Computed values

- Nb2 Ru4 Ta1 Ti1 (Amm2, no. 38): MACE-MPA-0 (machine-learned potential) arithmetic mean of the Voigt and Reuss shear moduli 77.16 GPa, Hill-averaged Young's modulus 206.9 GPa, VRH Poisson's ratio 0.341, polycrystalline longitudinal sound velocity 5.441 km/s, polycrystalline shear wave velocity 2.675 km/s, ΘD (elastic) 356.7 K
- ordered CdS0.5Te0.5 (R3m, no. 160): DFT (r2SCAN) arithmetic mean of the Voigt and Reuss shear moduli 15.26 GPa, Hill-averaged Young's modulus 40.95 GPa, elastic stiffness coefficient c11 65.82 GPa, elastic stiffness coefficient c12 29.25 GPa, elastic stiffness coefficient c13 29.61 GPa
- face-centered cubic Au: MACE-MPA-0 (machine-learned potential) arithmetic mean of the Voigt and Reuss shear moduli 19.48 GPa, Hill-averaged Young's modulus 55.75 GPa, elastic stiffness coefficient c11 150.9 GPa, elastic stiffness coefficient c12 127.2 GPa, elastic stiffness coefficient c44 27.16 GPa [observed: shear modulus 27.6 GPa, Young's modulus 78 GPa (293 K), C11 186 GPa (fcc), C12 162.98 GPa (single crystal, 296.5 K), C44 42 GPa (cubic, single crystal, 296.5 K)]
- ordered Sn0.25Si0.75O2 (C2, no. 5): rigid-ion Morse (force field) arithmetic mean of the Voigt and Reuss shear moduli 21.68 GPa, Hill-averaged Young's modulus 37.71 GPa
- Ge2 Mn3 Ni3 (R-3m, no. 166): SevenNet-l3i5 (machine-learned potential) arithmetic mean of the Voigt and Reuss shear moduli 36.17 GPa, Hill-averaged Young's modulus 100.7 GPa, elastic stiffness coefficient c11 279.3 GPa, elastic stiffness coefficient c12 115.2 GPa, elastic stiffness coefficient c13 86.18 GPa, elastic stiffness coefficient c33 270.9 GPa
- Co2 Th1 (P6/mmm, no. 191): PET-OMat-S (machine-learned potential) arithmetic mean of the Voigt and Reuss shear moduli 30.55 GPa, Hill-averaged Young's modulus 83.33 GPa, elastic stiffness coefficient c11 183.2 GPa, elastic stiffness coefficient c12 110.4 GPa, elastic stiffness coefficient c13 64.73 GPa, elastic stiffness coefficient c33 117.8 GPa
- YTaO4 (C2/m): MACE-MPA-0+D3(BJ) (machine-learned potential) arithmetic mean of the Voigt and Reuss shear moduli 38.36 GPa, Hill-averaged Young's modulus 105.9 GPa, VRH Poisson's ratio 0.381, polycrystalline longitudinal sound velocity 5.775 km/s, polycrystalline shear wave velocity 2.533 km/s, ΘD (elastic) 341.8 K [observed: YTaO4 (P2/c): Young's modulus 182 GPa (film, nanoindentation)]
- Ga1 In1 P1 Sb1 (Pmm2, no. 25): PET-MAD-S 1.6 (machine-learned potential) arithmetic mean of the Voigt and Reuss shear moduli 29.82 GPa, Hill-averaged Young's modulus 75.84 GPa, VRH Poisson's ratio 0.272, empirically estimated Vickers hardness 4.503 GPa, polycrystalline longitudinal sound velocity 4.292 km/s, polycrystalline shear wave velocity 2.404 km/s
- GaP (Pa-3): DFT (r2SCAN) arithmetic mean of the Voigt and Reuss shear moduli 62.58 GPa, Hill-averaged Young's modulus 150.6 GPa, elastic stiffness coefficient c11 166.9 GPa, elastic stiffness coefficient c12 43.33 GPa, elastic stiffness coefficient c44 63.11 GPa [observed: GaP (F-43m): shear modulus 56 GPa (polycrystal, 298 K), Young's modulus 142 GPa]
- KYHf2O6 (P4/mmm): MACE-MPA-0 (machine-learned potential) arithmetic mean of the Voigt and Reuss shear moduli 84.21 GPa, Hill-averaged Young's modulus 216.2 GPa, elastic stiffness coefficient c11 303.0 GPa, elastic stiffness coefficient c12 80.46 GPa, elastic stiffness coefficient c13 96.23 GPa, elastic stiffness coefficient c33 356.5 GPa
- C1 Hf3 N3 Zr1 (R3m, no. 160): PET-OMat-S (machine-learned potential) arithmetic mean of the Voigt and Reuss shear moduli 146.8 GPa, Hill-averaged Young's modulus 365.2 GPa, elastic stiffness coefficient c11 430.6 GPa, elastic stiffness coefficient c12 135.5 GPa, elastic stiffness coefficient c13 152.2 GPa, elastic stiffness coefficient c33 398.6 GPa
- Y3Sc2InAs6 (P3m1): PET-OMAD-S (machine-learned potential) arithmetic mean of the Voigt and Reuss shear moduli 40.82 GPa, Hill-averaged Young's modulus 104.4 GPa, elastic stiffness coefficient c11 136.5 GPa, elastic stiffness coefficient c12 46.37 GPa, elastic stiffness coefficient c13 55.08 GPa, elastic stiffness coefficient c33 121.3 GPa